First-principles data

crystal & symmetry & case & theory & atomic volume [Å³/atom] & measured \\
\hline
NbW2S4Te2 & Cm & at 4.5 GPa & r²SCAN+D3(BJ) & 19.2 & - \\
KNbO3 & Amm2 & +1.2% biaxial strain in the (001) plane & DFT (r2SCAN) & 13.2 & unstrained KNbO3 (Amm2): volume 12.94 Å³/atom (diffraction) \\
Y$_2$CoPtB & P4/mmm, #123 & biaxial ε$_∥$ = +3%, (110) plane & BLYP & 20.1 & - \\
Ru$_2$Ga$_3$ & I4/mmm, #139 & +1.5% [100] uniaxial strain & OFR2 & 13.7 & - \\
TiO$_2$(B) & - & - & DFT-PBEsol & 11.8 & TiO2 (P42/mnm): volume 10.41 Å³/atom (diffraction) \\
CoSbTe & P213 & - & hybrid DFT (HSE06) & 20.1 & - \\
B$_2$CS & I$\bar{4}$2d, #122 & - & hybrid DFT (HSE06) & 8.7 & - \\
Ge4Si3C & Pm & - & hybrid DFT (HSE06) & 18.6 & - \\
TiZn & P4/mmm, #123 & - & DFT-PBEsol & 14.8 & - \\
ScCdAlO4 & R3m & - & DFT-PBEsol & 11.7 & - \\
TeS$_2$ & R$\bar{3}$m, #166 & - & r²SCAN+rVV10 & 24.9 & - \\
monoclinic SiAs & C2/m & - & SCAN+rVV10 & 22.8 & - \\
Ta$_2$TiW$_5$ & Pmm2, #25 & - & DFT-PBEsol & 16.4 & - \\
scheelite ScVO$_4$ & - & - & LDA+U & 10.0 & ScVO4 (I41/amd): volume 11.72 Å³/atom (diffraction) \\
tetragonal BeAg2Br4 & I-42m, #121 & - & hybrid DFT (HSE06) & 30.6 & - \\
Sr2RuHgO6 & C2/m & - & hybrid DFT (HSE06) & 13.9 & - \\